Calculated properties

r2SCAN predicts that Rb<sub>3</sub>OF (space group #15) has a net spin moment of 0.0 Bohr magnetons per atom.

r²SCAN+rVV10 predicts that Sr<sub>3</sub>GaN<sub>3</sub> (space group #176) has an average volume per atom of 19 Å3/atom. In experiments on it, the volume is 19.25 Å³/atom (235 K, diffraction).

DD-r²SCANH gives tricalcium silicate (space group #186) a DD-r²SCANH E<sub>g</sub>(min. direct) − E<sub>g</sub>(fundamental) of 0.00 eV.

HSE06 with spin-orbit coupling where it matters, over all directions predicts that monoclinic indium germanate has an electron effective mass m* of 0.28 m₀.

r²SCAN0 gives AgMg<sub>15</sub>Si<sub>8</sub>O<sub>32</sub> (space group #12) a calculated density of 3.85 g/cm^3 and an energy relative to the most stable decomposition products of 76 meV atom⁻¹.

r2SCAN gives KIrS<sub>2</sub> (space group #166) a ΔE<sub>f</sub> of -0.9 eV/atom.

r²SCAN+rVV10 gives Ir<sub>4</sub>Si<sub>5</sub> (space group #116) a calculated electronic band gap of 0.4 eV.

r²SCAN+rVV10 predicts that Sr<sub>8</sub>Sb<sub>5</sub>I (space group #82) has a net spin moment of 0.0 Bohr magnetons per atom.

r²SCAN+rVV10 predicts that Cd4ZnS5 (space group I-4m2) has a shear modulus of 19 GPa and a Young's modulus E of 51 GPa.

r2SCAN gives a (0 1 0)-oriented Ca<sub>8</sub>Zn<sub>7</sub>SnO<sub>16</sub> surface (space group #8) a surface energy per unit area of 1.0 J m⁻².

DD-r²SCANH with spin-orbit coupling gives ammonium tetrafluorogallate (space group #140) a calculated electronic band gap of 11.4 eV.

r2SCAN gives TlCu7Ga8O16 (space group P1) an incompressibility of 61 GPa.

r2SCAN predicts that Ga<sub>3</sub>SeS<sub>3</sub> (space group #217) has a calculated density of 4.80 g/cm^3, an energy relative to the most stable decomposition products of 219 meV atom⁻¹, an atomisation energy per atom of 3.40 eV/atom and an electronic DOS g(E<sub>F</sub>) of 0.24 per eV per atom.

a hydrogen-like model (on r²SCAN's band mass) predicts that an interstitial sodium atom in beta-gallium(III) oxide (remark: a hydrogen-like estimate) has a donor level below the CBM of 0.03 eV and a depth of the defect's deepest level from the nearer band edge of 0.03 eV.

r2SCAN gives CaSiH (space group #166) a calculated density of 2.15 g/cm^3, an energy relative to the most stable decomposition products of 24 meV atom⁻¹, an atomisation energy per atom of 3.56 eV/atom and an electronic DOS g(E<sub>F</sub>) of 0.13 per eV per atom.

r²SCAN+rVV10 predicts that Ca<sub>7</sub>Bi<sub>3</sub>O<sub>2</sub> (space group #65) has a ΔE<sub>f</sub> of -1.7 eV/atom.

r2SCAN predicts that BaHo<sub>8</sub>Cu<sub>8</sub>Pb<sub>7</sub> (space group #42) (NM calculation) has an average volume per atom of 23 Å3/atom.

r2SCAN predicts that Mn<sub>12</sub>Fe<sub>17</sub> (space group #217) has a net spin moment of 1.6 Bohr magnetons per atom.

r2SCAN gives a (10-11)-oriented Er<sub>3</sub>Ni<sub>7</sub>Be<sub>2</sub> surface (space group #166) (NM calculation) a surface energy per unit area of 2.0 J m⁻².

RPBE predicts that a (1 0 -1)-oriented Li<sub>3</sub>V<sub>6</sub>O<sub>16</sub> surface (space group #6) (remark: relaxed again to a volume 9% larger than its try's) has an E<sub>ad</sub> of H using RPBE of -0.25 eV.

r²SCAN+rVV10 gives Fe7Ge3 (space group C2/m) a net spin moment of 1.8 Bohr magnetons per atom.

LDA gives the (101) surface of Ti2Ta3Mo4 (space group I4/mmm) an E<sub>vac</sub> − E<sub>F</sub> of 4.1 eV.

r2SCAN gives a (01-18)-oriented Zr<sub>2</sub>FeNiSb<sub>2</sub> surface (space group #160) (NM calculation) (remark: may be polar) a surface energy per unit area of 1.8 J m⁻².

r²SCAN+rVV10 gives the (110) surface of K2HgSnSe4 (space group I-42m) a surface energy per unit area of 0.3 J m⁻².